Computed values

compound  symmetry  case  functional  remark  result  experimental value
chalcopyrite-type SnZnSb$_{2}$  -  uniaxially strained by +1.6% along [001]  BLYP+D3  -  volume 33.3 Å³ per atom  -
w-BN  P63mc  +1.2% uniaxial strain along [1-100]  GGA-PBE  -  volume 6.0 Å³ per atom  unstrained BN (F-43m): volume = 5.91 Å³/atom (diffraction)
AsSI  Pnma  -  PBE0@PBE  -  calculated smallest direct gap 2.956 eV  -
Si$_{2}$CO$_{6}$  C2  at 10 GPa  r²SCAN  -  calculated smallest direct gap 7.630 eV  -
Mg$_{2}$IBr$_{3}$  -  2D sheet  rev-vdW-DF2  doubtful  electron affinity 3.41 eV  -
SiC  C2/c  -  PET-OMAD-S (machine-learned potential)  -  volume 10.7 Å³ per atom  SiC (24-layer polytype, R3m): volume = 10.37 Å³/atom (diffraction)
LaOI  P4/nmm  -  HSE06@PBE  doubtful  calculated band gap 5.14 eV  band gap = 4.82 eV (powder, diffuse reflectance)
BeCdSSe  P3m1  -  GGA-PBE  -  density 4.502 g/cm³; mean distance to the nearest neighbour 2.310 Å; lattice constant a 3.855 Å; lattice constant c 6.663 Å; mean distance from the Be site to its 4 nearest neighbours 2.281 Å  -
Al$_{2}$CuAg  Cm  uniaxial ε_[001] = +1.6%, ε$_{⊥}$ = 0  vdW-DF  -  density of states within about 0.2 eV of the Fermi level 0.342 states/eV per atom; mean Fermi velocity 10.15 10⁵ m/s  -
AlNiTi  Amm2  uniaxially strained by +2% along [010]  DFT-LDA  -  lattice constant a 7.774 Å; lattice constant b 5.026 Å; lattice constant c 8.222 Å; density 5.523 g/cm³; mean distance to the nearest neighbour 2.446 Å; shortest distance from Ni to its first shell of neighbours 2.337 Å  -
Ta$_{3}$Ti  R$\bar{3}$m  with the lattice vectors of TiMo$_{3}$  GGA-PBEsol  -  resistivity times mean free path, ρλ (in the basal plane) 4.314 10⁻¹⁶ Ω m²; resistivity times mean free path, ρλ (along c) 4.323 10⁻¹⁶ Ω m²  -
TlAlF4  I4/mcm  -  HSE  -  calculated smallest direct gap 5.495 eV  -